Computed values

When copper diselenide (Pnnm) is calculated with vdW-DF-cx, the heat of formation is -0.10 eV per atom. When CuSe2 (Pnnm) is measured, the formation enthalpy is -43.1 kJ/mol (at 298 K, by calorimetry).
When Te2Se (P2/c) is calculated with r2SCAN, the heat of formation is 0.03 eV per atom.
When Al4CaAs4 (P3m1) is calculated with r2SCAN, the heat of formation is -0.72 eV per atom.
When TiKSiO4F (Pna21) is calculated with r2SCAN, the heat of formation is -3.12 eV per atom.
When CsFe4Te4 (C2/m) is calculated with r2SCAN, the heat of formation is -0.28 eV per atom.
We ran r2SCAN on Na4Li8Sn3P (Pm-3m) and found that its heat of formation is -0.40 eV per atom.
When Bi2Mg2Ca (R-3m) is calculated with HSE06+D3, the heat of formation is -0.59 eV per atom.
When In5AsSe9 (P63cm) is calculated with r2SCAN+rVV10, the heat of formation is -0.59 eV per atom.
We ran r2SCAN on Ag3In2AlO6 (C2/m) and found that its heat of formation is -1.53 eV per atom.
We ran r2SCAN on Sn2KSbSe6 (P-31m) and found that its heat of formation is -0.58 eV per atom.
When Cu2HfTa2WO11 (C2/c) is calculated with r2SCAN+U, the heat of formation is -2.58 eV per atom.
We ran r2SCAN on ZnCdGe2P4 (I-4) and found that its heat of formation is -0.22 eV per atom.